Simulation summary

AlAs8BCu2Ge2Si2 [P-4] by HSE06 → magnetization M 0.00 μB per atom
LaLuTi2O5S2 [I4mm] by r²SCAN → E_form -3.15 eV atom⁻¹
InGeSe [R-3m] by TASK → theoretical Eg^dir − Eg (TASK) 0.00 eV
Cs2CuNbTe4 [Fddd] by r²SCAN → maximum directional lattice thermal conductivity at room temperature from the Boltzmann transport equation with r2SCAN 0.79 W m⁻¹ K⁻¹
Br6InNb [P312], (11-22) surface plane by r²SCAN+rVV10 → surface energy σ 0.17 J/m^2
SnGe2Te3 [Cm] by r²SCAN+rVV10 → lattice contribution to the thermal conductivity along a at room temperature (Boltzmann transport, r2SCAN functional) 1.47 W m⁻¹ K⁻¹, r2SCAN lattice thermal conductivity κL in the b direction at room temperature from the phonon Boltzmann equation 2.49 W m⁻¹ K⁻¹, lattice thermal conductivity along [001] at room temperature obtained by solving the BTE with r2SCAN force constants 2.29 W m⁻¹ K⁻¹, phonon mean free path at 50% cumulative lattice thermal conductivity at room temperature (BTE, r2SCAN) 12.8 nm, r2SCAN-BTE orientationally averaged lattice thermal conductivity at room temperature in the isotopically pure limit 2.12 W m⁻¹ K⁻¹, four-phonon contribution to the total scattering rate of heat-carrying phonons at room temperature (BTE, r2SCAN) 14.0 %
AgCuIn2S4 [I-4] by HSE06 → theoretical direct gap Eg^dir 1.25 eV
Ag2F7NO [P1], element: O by a learned potential, harmonic, on a structure that the potential relaxed and DFT didn't → lowest zone-center optical phonon frequency (MLIP, imaginary shown as negative) 56 cm-1, ML-potential frequency of the top Gamma-point phonon excluding the LO shift 2356 cm-1, phonon ω_min over cell-doubling q (ML potential, < 0 if imaginary) 25 cm-1, frequency of the most unstable phonon mode with a machine-learned interatomic potential (negative, or 0 if all modes are stable) 0 cm-1, phonon ω_max (MLIP) 2358 cm-1, average phonon frequency from a machine-learning interatomic potential 327 cm-1
YZr2Pt3Sb3Te [Cc] by r²SCAN → ρ_calc 10.24 g cm⁻³, cohesion energy 5.24 eV atom⁻¹
BaLaMgN4Ta [P21/c] by r²SCAN → magnetization M 0.00 μB per atom
GaLiMg [P4/nmm], (110) surface plane by r²SCAN (remark: perhaps lowered by a distortion) → surface energy σ 0.77 J/m^2
beryllium silicate (Be2SiO4) [I-42d] by r²SCAN → V/N 8.1 Å^3/atom; vs experiment: Be2SiO4 (R-3): volume 8.82 Å³/atom (diffraction)
InTaO4 [I41md] by r²SCAN → electronic contribution to the dielectric constant from r2SCAN 4.64
InPSSi [Pmn21] by r²SCAN+rVV10 → E_form -0.35 eV atom⁻¹
CuOTl [C2/c], temperature: 300 by r²SCAN+U → maximum directional κL at room temperature from the r2SCAN+U phonon Boltzmann transport equation 0.62 W m⁻¹ K⁻¹, average κL at room temperature without isotope scattering (r2SCAN+U, phonon BTE) 0.52 W m⁻¹ K⁻¹, four-phonon contribution to the total scattering rate of heat-carrying phonons at room temperature (BTE, r2SCAN+U) 24.0 %, Λ50 (r2SCAN+U phonon BTE, 300 K) 6.0 nm, κL along a at room temperature (BTE, r2SCAN+U) 0.45 W m⁻¹ K⁻¹, r2SCAN+U phonon thermal conductivity in the b direction at room temperature from the Boltzmann transport equation 0.62 W m⁻¹ K⁻¹
AlAsGe2Si2 [Pmn21] by r²SCAN+rVV10 → magnetization M 0.00 μB per atom
zinc diarsenide (ZnAs2) [Pna21] by HSE06 → theoretical energy band gap 1.67 eV; vs experiment: ZnAs2 (P21/c): band gap 0.9 eV (298 K)
BrIn5S5 [Pmn21] by r²SCAN+rVV10 → maximum M2 (longitudinal acoustic mode) 157.96 10⁻¹⁵ s³/kg, largest Brillouin scattering figure of merit n⁷p²/ρv 3070 10⁻⁹ m² s/kg, orientation-averaged dn/dp 44.31 10⁻³ per GPa, max. stress optical coefficient (SOC) 13.64 per TPa
WC-type chromium monocarbide [P-6m2] by r²SCAN → shear modulus G 256 GPa, Young's modulus 622 GPa
AgMg2ScS4 [P2/m] by r²SCAN → B0 82 GPa
Al3BBe2S8 [P-4] by HSE06 → V/N 18.0 Å^3/atom
yttrium tritelluride (YTe3) [Cmcm] by PBEsol → ω_log 11.7 meV, product λ⟨ω²⟩ of EPC constant and mean square phonon frequency 60 meV²
In3Li2Sn3 [I-4m2] by r²SCAN → ρ_calc 5.33 g cm⁻³, energy relative to the most stable decomposition products 13 meV/atom, cohesion energy 2.72 eV atom⁻¹, DOS at the Fermi level 0.26 per eV per atom
O11Sc2Ti4 [C2/c] by r²SCAN → V/N 10.9 Å^3/atom
AlB4Mg2O [R-3m] by r²SCAN → ρ_calc 3.00 g cm⁻³, energy relative to the most stable decomposition products 145 meV/atom, cohesion energy 5.06 eV atom⁻¹, DOS at the Fermi level 0.15 per eV per atom
potassium fluoride (KF) [P63/mmc] by HSE06 → HSE06 maximum zone-center phonon frequency without the non-analytical term correction 306 cm-1, HSE06 integrated intensity of the strongest infrared band 191 km/mol per formula unit, volume-normalised total infrared band strength at the HSE06 level 7.55 km/mol per Å³, strongest IR line intensity normalized to the sum of all IR intensities, calculated with HSE06 65 %, frequency ω of the mode with the highest IR intensity at the HSE06 level 174 cm-1; vs experiment: KF (Fm-3m): highest zone-centre phonon 185.8 cm⁻¹
B3NaSi [R-3m], wavelength: 355, thickness: 2000, diameter: 50, bias: 3, gap: HSE06, bands: semilocal, shift: -0.2 by a photodiode's simulation (drift-diffusion from r²SCAN+rVV10 and HSE06, with an input set by hand) (remark: with an input set by hand) → photodiode 3 dB bandwidth 3.00 GHz, quantum efficiency η at λ = 355 nm 100 %, bandwidth-efficiency product 3.00 GHz, saturation photocurrent per unit area 232.0 A/cm²
O6P4Se [P21/c], (11-1) surface plane by r²SCAN+rVV10 → surface energy σ 0.16 J/m^2
InS3Sm [Pmc21] by HSE06+D3 (remark: 4f levels left out) → theoretical direct gap Eg^dir 2.35 eV
C3Cl8Hf3TaV3 [P3m1], wavelength: 555, thickness: 200 by r²SCAN, for the best-conducting or the mean polarisation (remark: above a zero of ε1 at 1.52 eV that is too damped to count) → lowest plasmon energy for the electric field along the most conductive direction or averaged over directions 21.68 eV
F5HoNa2 [C222] by r²SCAN → ρ_calc 4.50 g cm⁻³, energy relative to the most stable decomposition products 76 meV/atom
TlCuHfTe3 [Pnma] by HSE06 → theoretical energy band gap 0.64 eV